When electrons in W3Se2S4 in P3m1 is calculated with r2SCAN + SOC (remark: The undoped crystal's own electrons and holes change the coefficient by 10 μV/K or more up to 10¹⁸ per cm³ at 900 K, and the second set's often at heavier doping and lower temperature too. Those values hang on the gap, and on giving electrons and holes the same relaxation time. r2SCAN usually makes a gap too narrow. HSE06 gives these bands a gap of 1.06 eV), the (S²σ/τ)_max at T = 300 K is 12 ×10¹⁰ W/(m K² s), the (S²σ/τ)_max at T = 600 K is 34 ×10¹⁰ W/(m K² s) and the (S²σ/τ)_max at T = 900 K is 57 ×10¹⁰ W/(m K² s).

When Hg2ZnCl6 in C2/c is calculated with r2SCAN+rVV10, the V_zz(Hg) is -36.8 ×10²¹ V/m², the η_Q(Hg) is 0.34, the absolute value of the nuclear quadrupole coupling constant of mercury is 344 MHz and the highest zero-field quadrupole resonance frequency of the Hg nuclei is 175 MHz.

We ran DFT-HSE06 on Sr₆ON₂F₃ in C2/m and found that its calculated bandgap is 1.11 eV.

When CsYb₂F₇ in Cmmm is calculated with DFT-HSE06, the calculated minimum direct band gap is 6.50 eV.

When Y₂CoFeO₆ in C2/m is calculated with DFT-HSE06, the calculated minimum direct band gap is 3.46 eV.

When Sr₂IrZn₇ in P4̄m2 is calculated with DFT-r2SCAN, the V_zz(Ir) is -4.65 ×10²¹ V/m² and the η_Q(Ir) is 0.00.

We ran r2SCAN+rVV10 on SrIrSb₂ in Immm and found that its V_zz(Ir) is -11.1 ×10²¹ V/m², its η_Q(Ir) is 0.32, its absolute value of the nuclear quadrupole coupling constant of iridium is 218 MHz and its highest zero-field quadrupole resonance frequency of the Ir nuclei is 111 MHz.

When the 197Au Mössbauer spectrum of Nb₃PdAu in I4mm is calculated with DFT-r2SCAN, the electric quadrupole splitting at the gold nucleus is -1.33 mm/s, the V_zz(Au) is -12.5 ×10²¹ V/m² and the η_Q(Au) is 0.00.

When ZnCrF₆ in R3̄ is calculated with GW (G0W0@r2SCAN), the calculated bandgap is 2.89 eV.

We ran DFT-r2SCAN on the 197Au Mössbauer spectrum of NiAuSi₂ in P3̄m1 and found that its electric quadrupole splitting at the gold nucleus is -3.28 mm/s, its V_zz(Au) is -30.9 ×10²¹ V/m² and its η_Q(Au) is 0.00.

We ran DFT-r2SCAN on Y₃FeGa₃Sn₂ in P6̄2m and found that its absolute value of the nuclear quadrupole coupling constant of gallium is 37.1 MHz, its highest zero-field quadrupole resonance frequency of the Ga nuclei is 18.6 MHz, its V_zz(Sn) is -15.9 ×10²¹ V/m² and its η_Q(Sn) is 0.05.

When CuNb₃O₈ in P2₁/c (structure relaxed at the r²SCAN level) is calculated with G0W0@r2SCAN, plus r2SCAN's shift by spin-orbit coupling, the calculated minimum direct band gap is 1.27 eV. In the lab, CuNb3O8 (P21/c) shows a smallest direct gap of 1.45 eV (powder, optical absorption edge).

We ran r2SCAN + SOC on Ca2CrHfO6 in P21/c and found that its magnetocrystalline anisotropy constant is 0.16 MJ/m³, its E_MCA is 0.12 meV per magnetic atom, its magnetocrystalline anisotropy field μ₀H_A is 2.0 T, its hardness parameter κ is 2.25 and its upper bound on (BH)_max is 8 kJ/m³.

We ran DFT-r2SCAN on Ba5B4O10F2 in C2/c (at 300 K) and found that its 90% thermal conductivity accumulation frequency is 144 cm-1.

We ran HSE06 + SOC on holes in BaYF₅ in C2/c (remark: The holes are so heavy that they may hop rather than move in bands, which the calculation assumes) and found that its (S²σ/τ)_max at T = 900 K is 11 ×10¹⁰ W/(m K² s).

We ran r2SCAN+rVV10 with HSE06 band edges on R3m BaTiO3(11-20) on Fm-3m CdO(100) and found that its VBO (BaTiO₃ − CdO) is -0.31 eV and its CBO (BaTiO₃ − CdO) is 2.47 eV.